[r2SCAN meta-GGA] beta-Y₂Si₂O₇: computed minimum vertical gap between the valence and conduction bands = 5.45 eV
[HSE06 hybrid DFT] Y₂O₅Se [P2₁/c, monoclinic]: computed minimum vertical gap between the valence and conduction bands = 5.80 eV, computed band gap in the presence of spin-orbit coupling = 5.78 eV
[HSE06 hybrid DFT] MgSr₂TeO₆ [C2/m, monoclinic]: computed minimum vertical gap between the valence and conduction bands = 4.71 eV, computed band gap in the presence of spin-orbit coupling = 4.71 eV
[B3LYP] ZnPo [F-43m, cubic]: computed minimum vertical gap between the valence and conduction bands = 0.40 eV, density = 6.75 g/cc [measured: density 7.2 g/cm³ (sphalerite)]
[r²SCANh] KSbTe2 [R-3m]: computed minimum vertical gap between the valence and conduction bands = 1.77 eV, computed band gap in the presence of spin-orbit coupling = 1.15 eV, density = 4.84 g/cc, decomposition energy (negative if stable) = 10 meV per atom
[HSE06 hybrid DFT] pyrochlore Y2Ge2O7 [Fd-3m]: computed minimum vertical gap between the valence and conduction bands = 5.31 eV, computed band gap in the presence of spin-orbit coupling = 5.19 eV
[HSE06 hybrid DFT] Ga₂ZnSiAs₄ [I-42m, tetragonal]: computed minimum vertical gap between the valence and conduction bands = 1.76 eV, computed band gap in the presence of spin-orbit coupling = 1.63 eV
[r²SCANh] MgSnS₃O₁₂ [R3c, rhombohedral]: computed minimum vertical gap between the valence and conduction bands = 4.52 eV, computed band gap in the presence of spin-orbit coupling = 4.53 eV, density = 3.05 g/cc, decomposition energy (negative if stable) = -27 meV per atom [measured: MgSnS3O12 (rhombohedral): density 3.2 g/cm³]
[HSE06 hybrid DFT] FeKAs₂O₇ [P-1, triclinic]: computed minimum vertical gap between the valence and conduction bands = 4.22 eV
[HSE06 hybrid DFT] HgGaSbTe [R3m]: computed minimum vertical gap between the valence and conduction bands = 0.15 eV, density = 6.76 g/cc, decomposition energy (negative if stable) = 11 meV per atom
[HSE06 hybrid DFT] SnHf₃O₈ [P-1, triclinic]: computed minimum vertical gap between the valence and conduction bands = 5.05 eV
[HSE06 hybrid DFT] W₂LaRbO₈ [C2/m, monoclinic]: computed minimum vertical gap between the valence and conduction bands = 5.22 eV
[HSE06 hybrid DFT] monoclinic GeP: computed minimum vertical gap between the valence and conduction bands = 1.34 eV [measured: band gap 0.9 eV]
[HSE06 hybrid DFT] Be₂SrN₂ [I4/mcm, tetragonal]: computed minimum vertical gap between the valence and conduction bands = 3.19 eV, computed band gap in the presence of spin-orbit coupling = 3.06 eV
[HSE06 hybrid DFT] BeCu₂GeTe₄ [I-42m, tetragonal]: computed minimum vertical gap between the valence and conduction bands = 0.34 eV, computed band gap in the presence of spin-orbit coupling = 0.00 eV
[r²SCANh] SnCa₃Te₄ [P4/mmm, tetragonal]: computed minimum vertical gap between the valence and conduction bands = 1.15 eV, computed band gap in the presence of spin-orbit coupling = 1.00 eV, density = 4.77 g/cc, decomposition energy (negative if stable) = 12 meV per atom